compound & symmetry & case & method & remark & largest atomic spin magnetic moment [Bohr magnetons] & observed \\
\hline
cubic perovskite RbUO$_3$ & - & - & mTASK & - & 1.162 & ordered moment 0.2 μB (for U, roughly, at a low temperature, by neutron diffraction, on a powder) \\
Ba$_2$CuAuO$_4$ & #123 & neutral interstitial Cu, 32-atom cell & HSE12s & - & 0.754 & - \\
ThNpO$_2$Se$_2$ & #74 & - & r²SCAN & - & 3.101 & - \\
CaV$_2$O$_5$ & #11 & - & r²SCAN & - & 0.768 & - \\
Ge2MnSe4 & R-3m & - & HSE & - & 4.210 & - \\
RbVBr$_3$ (10-10) surface & #194 & 12.7 Å film & HSE & - & 2.675 & - \\
NaHS & R3m & Sb substituting for S, 1 in 12 & r²SCAN & doubtful & 0.062 & - \\
CrAsTe (100) surface & #29 & 12.6 Å film & TPSS & - & 3.168 & - \\
Co3NiCu2 & P-6m2 & - & HISS & - & 2.135 & - \\
Li2UBr6 & C2/m & - & r²SCAN & - & 2.056 & - \\
Na5MoNO4 & Cmcm & S substituting for N, 1 in 4 & r²SCAN & doubtful: two programs disagree under PBEsol & 0.511 & - \\
In4P2AsSb & P3m1 & neutral In vacancy (next to 3 P and 1 Sb), 32-atom cell & WC & - & 0.229 & - \\